- Mo4S5SeTe2 [No. 8], (100) plane strained biaxially by +0.75%: rev-vdW-DF2 theoretical minimum direct band gap 0.641 eV
- V3MoO6 [R3], +2.4% biaxial strain in the (0001) plane: DFT-LDA (remark: doubtful: the result may owe much to the strain of another method's geometry) net magnetic moment μ 0.31 μ_B/atom
- NbTiSi4 [No. 12], (001) plane strained biaxially by +0.75%: DFT-LDA V/N 14.2 A^3/atom
- Ga5Te3S2 [No. 139], pressurized to 1 GPa: PBE+D3(BJ) lattice constant a 3.949 Å, c 28.08 Å, mass density 6.035 g/cm3, ⟨d_NN⟩ 2.642 Å, distance from tellurium to the closest atom in its first coordination shell 2.792 Å, maximum first-shell Te–neighbour separation r_max 2.834 Å
- In8Te2Se3S3 [Pm], +1.5% biaxial strain in the (001) plane, other dimensions held: PBE+D3(BJ) (remark: doubtful: the gap is so narrow that the bands may be inverted) electron band mass 0.07 mₑ
- NaMn4SbO7 [Cmc21]: PBE+U formation energy from the elements -1.95 eV/atom
- rutile-type tantalum dioxide, pressurized to 6 GPa: revTPSS electronic DOS in a window of about ±0.2 eV centered on the Fermi energy 0.370 states/eV per atom
- Zr2NbCN2 [No. 44]: optB88-vdW formation energy from the elements -1.48 eV/atom
- In2PSb [No. 156]: DFT (PBE) stiffness matrix element C33 93.04 GPa, stiffness matrix element C44 18.53 GPa
- zinc-blende GaSb [F-43m]: PBE+SOC (remark: without LO-TO splitting) maximum zone-center phonon frequency (no LO-TO splitting) 209 1/cm [experimental value: highest zone-centre phonon = 225.6 cm⁻¹ (zinc blende, Raman scattering)]
- Al3NP2 [P3m1], +1.5% biaxial strain in the (0001) plane: SevenNet-l3i5+D3(BJ) (machine-learned potential) V/N 16.6 A^3/atom
- MoS2, sheet, -0.8% uniaxial strain in its plane, at right angles to a shortest lattice vector: DFT (PBEsol) (remark: without LO-TO splitting) maximum zone-center phonon frequency (no LO-TO splitting) 474 1/cm